First-principles data

compound  functional  E_form [eV per atom]  observed
B2 RuHf  BEEF-vdW  -0.81  formation enthalpy -183.6 kJ/mol (calorimetry)